Simulation summary

trigonal Cd6S5Se (space group P3m1, #156) by HSE06 hybrid DFT (remark: doubtful: it includes the strain energy of another functional's geometry) → formation energy -0.74 eV atom⁻¹
tetragonal ZrHfGe2As2 (space group P4mm, #99) by SevenNet-l3i5 (machine-learned potential) → bulk modulus B_0 120 GPa
Pd3Ga2 (space group I4/mmm) by GGA-PBEsol → formation energy -0.61 eV atom⁻¹
tetragonal Pt2Rb3KH4 (space group P-4m2, #115), -2.4% [100] uniaxial strain by r2SCAN+D3(BJ) → average ε_∞ 3.232, static refractive index n(0) averaged over directions 1.798
In2GaNSb2 (space group P3m1), +3% biaxial strain in the (11-20) plane by GGA-PBEsol → cell volume per atom 26.4 Å3/atom
rhombohedral La2S3 (space group R-3c, #167) by r2SCAN meta-GGA → calculated bandgap energy 3.06 eV [observed: La2S3 (phase not stated): band gap 3.0 eV]
orthorhombic Pd2V (space group Immm, #71), -0.8% [001] uniaxial strain by MEAM (force field) → cell volume per atom 14.4 Å3/atom [observed: unstrained Pd2V (Immm): volume 14.18 Å³/atom (diffraction)]
pyrite-type PbO2, +4.5% [110]/[001] shear strain by r2SCAN meta-GGA (remark: without LO-TO splitting) → highest optical phonon frequency at Γ 560 cm⁻¹ [observed: unstrained PbO2 (P42/mnm): highest zone-centre phonon 653 cm⁻¹ (Raman)]
AlGaPN (space group I-4m2) by DFT-LDA → formation energy -0.09 eV atom⁻¹
orthorhombic Al9NbTi2 (space group Fmmm, #69) by BEEF-vdW → density of states N(E) averaged over approximately E_F ± 0.4 eV 0.371 states/eV per atom, G_Hill 97.18 GPa, E_Hill 227.6 GPa, frequency of the highest optical mode at Γ in the computed cell 373.8 cm⁻¹, polycrystalline Poisson's ratio ν (Hill average) 0.171, polycrystalline longitudinal elastic wave velocity v_l 8.073 km/s
trigonal TaSn2S3Te3 (space group P3m1, #156) by rVV10 → elastic stiffness c33 42.90 GPa, elastic stiffness c44 8.97 GPa, polycrystalline Poisson's ratio ν (Hill average) 0.327
trigonal B2NP (space group P3m1, #156) by SCAN → electron effective mass 0.41 m0
trigonal K2CsCl3 (space group P-3m1, #164), using the CsK2Br3 cell parameters by DD-RSH-CAM → calculated smallest direct gap 8.455 eV
orthorhombic SbNbO4 (space group Cmc21, #36), +0.8% biaxial strain parallel to (001) by HSE06 hybrid DFT → cell volume per atom 14.1 Å3/atom [observed: unstrained SbNbO4 (Pna21): volume 13.47 Å³/atom (diffraction)]
monoclinic Mg4O3F2 (space group C2/m, #12) by PBEsol+D3 → formation energy -3.19 eV atom⁻¹
rhombohedral IrLiSSe (space group R3m, #160) by r2SCAN meta-GGA → cell volume per atom 21.1 Å3/atom
SrAu2ZnAl2 (space group C2/m) by DFT-LDA → calculated bandgap energy 0.00 eV
tetragonal TaTe4 (space group P4/mcc, #124), +1.6% strain along [001], no Poisson relaxation by r2SCAN meta-GGA → lowest Γ-point phonon frequency excluding acoustic modes (imaginary reported as negative) 32.47 cm⁻¹
rhombohedral InNbO2 (space group R-3m, #166), using the VInO2 cell parameters by HSE06 hybrid DFT → calculated bandgap energy 0.00 eV
trigonal HfAgCsF6 (space group P312, #149), +6.75% [1-100]/[11-20] shear strain by HSE06+BSE → E_b (lowest direct exciton) 3.207 eV
trigonal Sc3Te2Se (space group P-3m1, #164) by r2SCAN meta-GGA (remark: without LO-TO splitting) → highest optical phonon frequency at Γ 235 cm⁻¹
Ti2Sn3S10 (space group P-3m1), on the lattice of Hf2Sn3S10 by MACE-MPA-0+D3(BJ) (machine-learned potential) → lowest Γ-point phonon frequency excluding acoustic modes (imaginary reported as negative) -49.63 cm⁻¹
orthorhombic VZr2HfN4 (space group Pmmm, #47), using the HfZr2TiN4 cell parameters by BEEF-vdW → calculated bandgap energy 0.00 eV
Zr2ZnN (space group C2/m) by r2SCAN+rVV10 → density of states N(E) averaged over approximately E_F ± 0.4 eV 0.438 states/eV per atom